Computed values

We ran MS-B86bl on CsAgBr₂ (space group P4/nmm, tetragonal) and found that its V/N is 39.2 Å³/atom. When CsAgBr2 (Cmcm) is measured, the volume is 33.86 Å³/atom (diffraction).
When MgPd2Ga (space group P4/mmm) is calculated with r²SCAN, the lattice parameter a is 4.322 Å and the length of lattice vector c is 3.192 Å.